Calculated properties

## SrLaAu2P2 [P-3m1], -1.2% uniaxial strain along [11-20]
HSE06 results
atomic volume: 22.6 A^3/atom

## YZr3N4 [Cmmm]
MACE-MPA-0 (machine-learned potential) results
atomic volume: 12.7 A^3/atom

## Ba3Sc4O9 [R-3], +3% biaxial strain parallel to (11-20)
r²SCAN results
atomic volume: 15.0 A^3/atom

## Al5PN2Sb2 [Imm2]
PBEsol results
atomic volume: 18.1 A^3/atom

## ordered Ge0.25Si0.75O2 [Cmmm]
PBEsol results
atomic volume: 8.2 A^3/atom

## Sc2HfAu [P4/mmm]
r²SCAN results
atomic volume: 21.4 A^3/atom

## Cu2MgIn2Se5 [Cm]
PBEsol results
atomic volume: 24.5 A^3/atom

## Ge5SSeTe3 [Cm]
PBEsol results
atomic volume: 24.0 A^3/atom

## Cs2MgZnAg2Se4 [C222]
r²SCAN results
atomic volume: 29.9 A^3/atom

## Mo2TiTe6 [R-3]
rVV10 results
atomic volume: 27.0 A^3/atom

## LiHg2BSe4 [I-4], -1.5% biaxial strain parallel to (001)
PBEsol results
atomic volume: 22.3 A^3/atom

## TiZr2Pt [Ama2]
HISS results
atomic volume: 18.6 A^3/atom

## Be2CuAlTe4 [I-42m]
PBEsol results
atomic volume: 24.5 A^3/atom

## HfIn3N4 [Pm-3m], -0.8% biaxial strain in the (110) plane
SCAN+rVV10 results
atomic volume: 12.5 A^3/atom

## PbCdSnS3 [P3m1], -1.5% biaxial strain parallel to (0001)
LDA results
atomic volume: 22.0 A^3/atom

## Ir2CoAl3 [P4/mmm]
optB88-vdW results
atomic volume: 13.2 A^3/atom

## Al6P5As [C222], under uniaxial strain of +1.6% in the [010] direction
GFN1-xTB (tight binding) results
atomic volume: 21.6 A^3/atom

## 1T-CrTe2 [P-3m1]
BEEF-vdW results
atomic volume: 27.1 A^3/atom

## Li2CdSnSe4 [I-42m]
HISS results
atomic volume: 25.8 A^3/atom
experimental value: Li2CdSnSe4 (Pna21): volume = 25.80 Å³/atom (293 K, diffraction)

## Ta3AgAu [I4mm]
SOGGA results
atomic volume: 17.0 A^3/atom

## fluorite-type CoSi2 [Fm-3m], +2% biaxial strain in the (001) plane
AM05 results
atomic volume: 12.6 A^3/atom
experimental value: unstrained CoSi2 (Fm-3m): volume = 12.87 Å³/atom (diffraction)

## Ti2ZrC [P63/mmc]
PET-OMAD-S (machine-learned potential) results
atomic volume: 15.2 A^3/atom

## PtCu3 [Pm-3m], +3% uniaxial strain along [110]
BLYP results
atomic volume: 13.7 A^3/atom

## KZrF5 [Immm]
PBEsol results
atomic volume: 20.2 A^3/atom
experimental value: KZrF5 (P-1): volume = 13.64 Å³/atom (293 K, diffraction)